Calculations on FeCoCd in No. 194 with r²SCAN yield a net moment of 1.50 μB per atom. With HSE06, we obtain for Cu2CoGaSe4 in No. 42 (spins up-up-down) a net moment of 0.01 μB per atom. Calculations on NbRhCo4 in No. 216 (spins up-up-down-down) with r²SCAN yield a net moment of 0.00 μB per atom. Calculations on Ca2CoNi3 in C2/m with HSE06 yield a net moment of 0.09 μB per atom. With rev-vdW-DF2, we obtain for CuS2C2O6F6 in P-1 (-1% uniaxial strain along [010]) a net moment of 0.06 μB per atom. Calculations on Hf4Mn2Fe3Co3 in No. 166 with PBEsol (remark: doubtful) yield a net moment of 0.63 μB per atom. With PBEsol, we obtain for FeCo10Ni in No. 25 a net moment of 1.58 μB per atom. Calculations on Fe6PtPdNi2 in P4mm (-1.5% biaxial strain in the (001) plane) with HSE06 yield a net moment of 2.06 μB per atom. With PBEsol, we obtain for Rb2MoF6 in No. 164 a net moment of 0.22 μB per atom. With r2SCAN+SOC, we obtain for Ru3Si in No. 225 a net moment of 0.75 μB per atom. With r²SCAN, we obtain for MnIrCoAl in No. 93 a net moment of 1.13 μB per atom. With optB88-vdW, we obtain for MnRuP in No. 189 (remark: not the ground state) a net moment of 1.27 μB per atom. With HSE06, we obtain for CaFeOTe in P21/m (-2% biaxial strain in the (001) plane) a net moment of 0.00 μB per atom. Calculations on CsCoS2 in No. 71 with TASK yield a net moment of 0.98 μB per atom. With HSE03, we obtain for CmSe2 in No. 225 a net moment of 2.03 μB per atom. With LDA, we obtain for Nb4Fe5Ge in No. 123 a net moment of 0.39 μB per atom. With PBEsol, we obtain for neptunia (NpO2) in No. 225 a net moment of 1.00 μB per atom. With PBEsol, we obtain for MgCoIrSn in F-43m (+1.5% biaxial strain in the (110) plane) a net moment of 0.09 μB per atom. Calculations on copper(II) hexafluorotitanate (CuTiF6) in No. 71 (on the lattice of CuZrF6) with optB88-vdW yield a net moment of 0.00 μB per atom. Calculations on ilmenite nickel titanium trioxide with vdW-DF2 yield a net moment of 0.40 μB per atom. When it is measured, the saturation moment per atom is 0.446 μB (in a saturating field, 1.5 K, pulsed-field magnetisation). Calculations on CoAuAgIn in I-4m2 with LDA yield a net moment of 0.00 μB per atom. With vdW-DF2, we obtain for VPtSe3Te in No. 6 a net moment of 0.17 μB per atom. With LAK, we obtain for Sr2YFeO6 in Fm-3m a net moment of 0.30 μB per atom. Calculations on PbMn2F6 in No. 162 with HLE17 yield a net moment of 1.11 μB per atom. Calculations on HfTaMoS6 in No. 146 with HSE06 yield a net moment of 0.33 μB per atom. Calculations on Au3Ni5 in No. 119 with HSE06 yield a net moment of 0.58 μB per atom. With TM, we obtain for UNiGa5 in No. 123 (remark: not the ground state; doubtful) a net moment of 0.24 μB per atom. With HSE06, we obtain for CuFe4AlTe8 in No. 111 (remark: not the ground state) a net moment of 0.86 μB per atom. Calculations on Mn6BSi2 in No. 189 (spins ferromagnetic) with r²SCAN yield a net moment of 1.98 μB per atom. Calculations on Fe6PtNi in No. 225 (+1.5% biaxial strain in the (110) plane) with PBEsol yield a net moment of 2.08 μB per atom. With r²SCAN, we obtain for CoPd2Zn in No. 99 (+1.5% biaxial strain in the (001) plane, other dimensions held) a net moment of 0.49 μB per atom. With PBEsol, we obtain for Mn8CoNi3Al4 in No. 215 (+0.8% uniaxial strain along [110]) (remark: doubtful) a net moment of 0.41 μB per atom.